As measured, GeTe (distorted rock salt, R3m) has a band gap of 0.6 eV. When cubic germanium telluride in Fm-3m is calculated with MS2 (remark: doubtful: the gap is so narrow that the bands may be crossed or inverted), the calculated bandgap energy is 0.1 eV. In experiments on Mg0.5Zn0.5O (alloy), the band gap is 4.5 eV (film, metastable solid solution). We ran PBEsol+D3(BJ) on MgZnO2 in P3m1 (under biaxial strain of -0.75% in the (0001) plane) and found that its calculated bandgap energy is 1.9 eV. We ran r²SCANh on Li2TaSbO6 in R-3 and found that its calculated bandgap energy is 4.3 eV. We ran r²SCANh on Cd2Zn2S3Se in R3m (-1.5% uniaxial strain along [0001]) and found that its calculated bandgap energy is 1.6 eV. We ran PBEsol on ZrRuN2 in R-3m (+1.5% [11-20] uniaxial strain) and found that its calculated bandgap energy is 0.4 eV. We ran PBE0@PBE on beta-germanium nitride in P63/m (initial structure: P63) and found that its calculated bandgap energy is 4.1 eV. We ran AM05 on MgCdSSe in P3m1 (under biaxial strain of -0.8% in the (10-10) plane) and found that its calculated bandgap energy is 1.6 eV. When NiPtF6 in R-3 is calculated with HSEsol, the calculated bandgap energy is 4.0 eV. When barium germanate in P63/mmc is calculated with PBE, the calculated bandgap energy is 3.0 eV. Experimentally, FeCo (phase not stated) has a band gap of 0 eV (metallic, no gap). When FeCo in R-3m is calculated with PBEsol, the calculated bandgap energy is 0.0 eV. Experimentally, Cu2ZnSiTe4 (I-42m) has a band gap of 1.47 eV (stannite, 300 K, direct). When stannite-type Cu2ZnSiTe4 is calculated with r2SCAN, the calculated bandgap energy is 0.5 eV. When lead nickel tungstate in Fm-3m (+1% [001] uniaxial strain) is calculated with r2SCAN, the calculated bandgap energy is 2.4 eV. Measurements on HfSiO4 (amorphous) find a band gap of 6.0 eV. When HfSiO4 in I41md is calculated with LDA, the calculated bandgap energy is 3.2 eV. When HfMoWTiO8 in Pmmm (under biaxial strain of -2% in the (100) plane) is calculated with PBE, the calculated bandgap energy is 0.0 eV. When CuGa2Al3O8 in P1 is calculated with HSEsol, the calculated bandgap energy is 1.7 eV. We ran WC on K2Li2TeSe3 in P3m1 (0.5 GPa) and found that its calculated bandgap energy is 0.4 eV.